Pb4SSeTe2 [Imma] by PBEsol0 => calculated smallest direct gap 1.484 eV
CCl3F3Si [C2/m], at 3 GPa by DSH => calculated smallest direct gap 10.21 eV
HgPb3S4 [P1] by PBEsol => calculated smallest direct gap 0.464 eV
Li2RaSiSe4 [I-42m], on the lattice of Li2RaGeSe4 by sX-LDA => calculated smallest direct gap 2.493 eV
YGa2ScN4 [Pmm2] by PBEsol => calculated smallest direct gap 1.953 eV
PdTl2F3Br [Amm2], +6.75% shear strain between [001] and [100] by HSE06 => calculated smallest direct gap 2.937 eV, energy relative to the unstrained cell 1.184 meV/atom, shear stress 0.239 GPa
Ga2ZnAg2S5 [Cm] by r²SCAN => calculated smallest direct gap 0.992 eV
Na2La2SbCl5 [I4/mmm], at 1 GPa by GW (G₀W₀@r2SCAN) => calculated smallest direct gap 0.364 eV
Cd4SSe2Te [Amm2], at 4 GPa by GW (G₀W₀@r2SCAN) => calculated smallest direct gap 1.220 eV
HfLa2MgO6 [R3], on the lattice of MgY2HfO6 by DD-r2SCANH => calculated smallest direct gap 7.231 eV, median energy of the optical transitions 11.41 eV
Sb2Te3 (antimony tritelluride) [P-3m1], +2% uniaxial strain along [1-100] by M05-2X (remark: doubtful) => calculated smallest direct gap 2.491 eV
Be2Ge2P3Bi [C2] by TASK => calculated smallest direct gap 1.153 eV
YRbO2 [R-3m], +1.12% shear strain between [11-20] and [1-100] by HSE06@PBE => calculated smallest direct gap 5.468 eV
C16H12O2Se9 [P-1], on the lattice of C16H12O2S9 by PBEsol+D3(BJ) => calculated smallest direct gap 0.912 eV
Al2Ba3O6 [I4/mmm] by HSE06 => calculated smallest direct gap 3.071 eV, median energy of the optical transitions 11.39 eV
SnO2 (stannic oxide) [Fd-3m] by HSE06 => calculated smallest direct gap 3.671 eV [experiment: SnO2 (P42/mnm): band gap = 3.6 eV (n-type)]
GeSi7 [Cm], +1.6% biaxial strain in the (010) plane, other dimensions held by LDA => calculated smallest direct gap 0.773 eV
CdPb2S3 [Amm2] by mBEEF => calculated smallest direct gap 1.159 eV
Rb2H4AsPO8 [C2] by mBJ => calculated smallest direct gap 7.252 eV
ZnO [P3m1] by HSE06 => calculated smallest direct gap 2.450 eV, median energy of the optical transitions 10.22 eV [experiment: ZnO (P63mc): band gap = 3.4 eV]
CdPb4S5 [I4/mmm] by HSE06 => calculated smallest direct gap 1.357 eV, median energy of the optical transitions 3.806 eV
HfSSe [C2/m] by vdW-DF2 => calculated smallest direct gap 0.826 eV
MoBiN3 [Ama2], +2% uniaxial strain along [100], other dimensions held by SCAN => calculated smallest direct gap 1.256 eV
Cs2SnPbSe6 [P1], -2% biaxial strain in the (001) plane by r²SCAN => calculated smallest direct gap 0.777 eV
Cd2Pb4I11Br [Pm] by HSE06 => calculated smallest direct gap 2.700 eV
CuSr2LiO4 [P4/mmm], on the lattice of LiSr2AgO4 by GW (G₀W₀@LDA) => calculated smallest direct gap 2.192 eV
alpha-trilithium nitride, -2% biaxial strain in the (0001) plane by PBEsol => calculated smallest direct gap 1.316 eV
C4H12Cl2PtS2 [P21/c] by HSE06+D3 => calculated smallest direct gap 4.051 eV
scheelite-type barium tungsten oxide, -3.6% uniaxial strain along [001], other dimensions held by HSE06 => calculated smallest direct gap 6.350 eV, energy relative to the unstrained cell 6.706 meV/atom, uniaxial stress, positive in tension -3.207 GPa
RbSbF4 [C2] by r²SCAN => calculated smallest direct gap 4.867 eV
Zn2Sn3MgO6 [Cmm2] by HSE06+D3(BJ) => calculated smallest direct gap 1.437 eV
Al2GeS [I-42d], at 4 GPa by evGW0@PBEsol => calculated smallest direct gap 2.135 eV